DFT results

formula; symmetry; case; functional; remark; result; experimental value
rutile stannic oxide; #136; -; AM05; -; calculated smallest direct gap 0.295 eV; band gap = 3.7 eV (rutile, 0 K)
ordered Ta0.5Nb0.5SeTe; #156; -; LDA; -; calculated band gap 0.00 eV; -
cinnabar (mercuric sulfide); -; -; PBE+D4; -; hole mass (harmonic mean over directions) 1.051 m_e; -
Pb2ZrTiO6; P4mm; -2% uniaxial strain along [110]; PBEsol; -; "lowest optical phonon at the zone centre (negative if imaginary) 36.07 cm⁻¹; mean electronic relative permittivity 6.664; long-wavelength refractive index (mean over directions) 2.581"; "PbZr0.5Ti0.5O3 (alloy, P4mm): refractive index = 2.54 (film, ellipsometry at 633 nm); PbZr0.5Ti0.5O3 (perovskite, P4mm): electronic permittivity = 5.64 (film, spectroscopic ellipsometry)"
ordered Sc0.5In0.5N; #12; -; PET-MAD-S 1.6 (machine-learned potential); -; volume 12.0 Å³ per atom; -
LaB2; #191; -; r2SCAN; -; volume 13.8 Å³ per atom; -
Fe2Y3Si3; #63; -; PBE; -; net moment 0.00 μB per atom; -
SnInAg6; #123; -4.5% isotropic strain within the (001) plane; WC; -; density of states within about 0.2 eV of the Fermi level 0.292 states/eV per atom; -
ordered Ge0.5Si0.5O2; #20; +1% isotropic strain within the (010) plane; r2SCAN; -; "energy relative to the unstrained cell 0.421 meV/atom; mean in-plane stress, positive in tension 0.466 GPa"; -
L12-ordered CuAu3; -; -; r2SCAN; -; mean Fermi velocity 9.587 10⁵ m/s; -
Zn3SeTe2; #156; -; LDA; -; bulk modulus 60 GPa; -
Al6GaP7; #8; -; mBJ; doubtful; mean electron mass 0.37 electron masses; -
ordered Hf0.25Ti0.75O2; #115; -; HSEsol; -; calculated band gap 3.44 eV; -
GeSi2; #44; -; r2SCAN; without LO-TO splitting; top optical phonon 486 cm⁻¹; -
ZnTe (zinc telluride); -; -; PBE+D3; -; volume 29.6 Å³ per atom; volume = 28.08 Å³/atom (diffraction)
GeS2 (germanium(IV) sulfide); -; 2D sheet, uniaxially strained in-plane by +3%, normal to a shortest lattice vector; PBEsol; -; ionization potential 5.61 eV; -